[DFT-LDA] ScGd [No. 221], using the AgGd cell parameters: magnetic moment per atom = 3.58 μB/atom
[DFT (PBEsol)] MgNiSc4O8 [No. 216] (remark: doubtful): magnetic moment per atom = 0.14 μB/atom
[DFT (PBE)] Na3GdBr6 [R3], +0.75% uniaxial strain along [0001]: magnetic moment per atom = 0.70 μB/atom
[DFT-LDA] Cu2FeSnS4 [Fmm2], +1.5% uniaxial strain along [100]: magnetic moment per atom = 0.00 μB/atom
[PBE+U] Eu2Ni7In16 [Cmmm]: magnetic moment per atom = 0.58 μB/atom
[DFT (PBE)] ReSeTe [P-6m2]: magnetic moment per atom = 0.10 μB/atom
[DFT (r2SCAN)] NaMn3O6F [No. 148]: magnetic moment per atom = 0.82 μB/atom
[DFT (PBE)] NiFe [No. 187]: magnetic moment per atom = 1.54 μB/atom; vs expt.: NiFe (alloy, Fm-3m): saturation moment per atom = 1.64 μB (magnetic induction)
[DFT (r2SCAN)] Ba3Ti4Cr2O15 [No. 5]: magnetic moment per atom = 0.17 μB/atom
[AM05] CoPt2Ni [No. 47]: magnetic moment per atom = 0.78 μB/atom
[DFT (PBE)] RuCo [No. 65]: magnetic moment per atom = 1.17 μB/atom
[DFT (PBE)] K2AuFeH6 [No. 123]: magnetic moment per atom = 0.22 μB/atom
[DFT (PBEsol)] Ba3FeN3 [P63/m], -4.5% biaxial strain in the (0001) plane, other dimensions held: magnetic moment per atom = 0.00 μB/atom
[DFT (PBE)] MnZnSb2O7 [No. 5], ε_[010] = -0.8%, uniaxial: magnetic moment per atom = 0.45 μB/atom
[DFT (PBE)] V3Cu3C [No. 227]: magnetic moment per atom = 0.00 μB/atom
[AM05+U] CrVO3 [No. 161]: magnetic moment per atom = 0.20 μB/atom